Simulation summary

r²SCAN+SOC gives WRuN (space group P4/nmm) (+2.4% uniaxial strain along [100]) (remark: doubtful) an E_strained − E_unstrained of 9.770 meV atom⁻¹.

WC gives BVO (BiVO4) (space group No. 65) (remark: doubtful: so small a gap may close between the k-points) a calculated band gap Eg of 0.03 eV.

HSE06 hybrid DFT gives Sr2FeO3Cl (space group No. 129) ((100)-layered antiferromagnetic order) a net magnetic moment μ of 0.00 μ_B/atom.

DFT (PBE) gives Bi4Se3Te3 (space group No. 6) a calculated band gap Eg of 0.67 eV.

PET-OMat-S (machine-learned potential) predicts that PbSiCSn (space group No. 156) has an atomic volume of 20.9 Å3/atom.

DFT (PBE) predicts that Ba2ZrTiO6 (space group No. 225) (uniaxial strain ∥ [001]: -2.4%) has a calculated minimum direct band gap of 2.297 eV.

WC predicts that RuCuAl4 (space group No. 11) (uniaxial strain ∥ [001]: +3%) has a calculated band gap Eg of 0.00 eV.

DFT (PBE) predicts that Ag2CuAl9 (space group P4/mmm) has an atomic volume of 16.3 Å3/atom.

DFT (PBEsol) gives cobalt monogermanide (CoGe) (space group No. 62) an atomic volume of 12.7 Å3/atom.

MACE-MPA-0 (machine-learned potential) predicts that tungsten disilicide (WSi2) (space group No. 225) has an atomic volume of 16.3 Å3/atom. Experimentally, WSi2 (I4/mmm) has a volume of 13.48 Å³/atom (diffraction).

GLLB-SC gives B6Sb (space group No. 166) an electron effective mass m* of 0.22 m0.

DFT (PBE) predicts that TaNbO4 (space group No. 14) has a D(E) averaged from about 0.4 eV below to about 0.4 eV above EF of 0.453 states/eV per atom.

WC gives tungsten phosphide (WP) (space group No. 194) (under 10 GPa pressure) a D(E) averaged from about 0.2 eV below to about 0.2 eV above EF of 0.366 states/eV per atom.

MACE-MPA-0 (machine-learned potential) gives Ba2CdHgS4 (space group No. 31) a bulk modulus B0 of 33 GPa.

DFT (PBEsol) predicts that BaZrAl6 (space group No. 123) has a D(E) averaged from about 0.2 eV below to about 0.2 eV above EF of 0.394 states/eV per atom.

PBE+D3(BJ) predicts that In2SbBi (space group No. 99) has a unit-cell edge length a of 4.856 angstrom, a cell parameter along the c axis of 4.812 angstrom, a mass density of 8.201 g cm⁻³, a ⟨dNN⟩ of 3.051 angstrom, a minimum distance from Sb to its nearest neighbors of 3.037 angstrom and a maximum distance from Sb to its first-shell neighbors of 3.037 angstrom.

r2SCAN meta-GGA predicts that Mg5Se2Te3 (space group C2/m) (remark: doubtful) has a direction-averaged hole mass mh (harmonic mean) of 0.384 m0.

DFT (PBEsol) gives Ir2GeSi2 (space group No. 139) ((001) in-plane biaxial strain of +2.25%) a D(E) averaged from about 0.2 eV below to about 0.2 eV above EF of 0.459 states/eV per atom, an E_strained − E_unstrained of 15.09 meV atom⁻¹ and an average in-plane stress (tensile positive) of 6.463 GPa.

r2SCAN meta-GGA gives Pt3Zn3Sn2 (space group P-6m2) a D(E) averaged from about 0.2 eV below to about 0.2 eV above EF of 0.320 states/eV per atom.

rVV10 predicts that MgGe2ZrO5 (space group No. 156) ((0001) in-plane biaxial strain of +1.5%) has an atomic volume of 15.6 Å3/atom.

PBE+D3 gives LuIn3 (space group No. 221) (under biaxial strain of -3.6% in the (001) plane, other dimensions fixed) a D(E) averaged from about 0.2 eV below to about 0.2 eV above EF of 0.421 states/eV per atom, an E_strained − E_unstrained of 27.25 meV atom⁻¹ and an average in-plane stress (tensile positive) of -5.878 GPa.

DFT (PBE) gives NaNiFeAs2 (space group No. 119) an atomic volume of 17.6 Å3/atom.

DFT (PBEsol) gives H4NBr (space group No. 215) an atomic volume of 10.3 Å3/atom. Measurements on it find a volume of 10.67 Å³/atom (diffraction).

LDA (VWN) gives Ti2CrPt (space group No. 225) an average electron speed at the Fermi level of 3.025 10⁵ m/s.

PBEsol0 predicts that NaNbS3 (space group No. 161) has a calculated band gap Eg of 1.99 eV.

DFT (PBEsol) predicts that silver aluminium sulfide (AgAlS2) (space group No. 156) ([1-100] axis strained by +2%, remaining dimensions unchanged) has a ⟨dNN⟩ of 2.405 angstrom, a minimum distance from Ag to its nearest neighbors of 2.401 angstrom and a maximum distance from Ag to its first-shell neighbors of 2.679 angstrom.

DFT (PBE) gives an isolated sheet of lithium tetraiodoaluminate (LiAlI4) a conduction band minimum below the vacuum level of 4.20 eV.

MS2 predicts that moncheite (platinum ditelluride) has a D(E) averaged from about 0.2 eV below to about 0.2 eV above EF of 0.417 states/eV per atom.

HSE06 hybrid DFT gives NaAgSe (space group No. 129) ((001) in-plane biaxial strain of -0.75%) a calculated band gap Eg of 1.09 eV.

DFT (PBE) predicts that RbO4Cl (space group No. 216) has an atomic volume of 19.8 Å3/atom. Experimentally, it has a volume of 18.65 Å³/atom (diffraction).

PW91 gives SiGe (space group No. 51) (remark: without LO-TO splitting) a top zone-centre optical mode of 465 cm⁻¹. As measured, Si0.5Ge0.5 (diamond-type random alloy, Fd-3m) has a highest zone-centre phonon of 490 cm⁻¹ (film, 300 K, Raman scattering).

vdW-DF-C09 predicts that Ru2PtNi2Si10 (space group No. 160) has an atomic volume of 14.7 Å3/atom.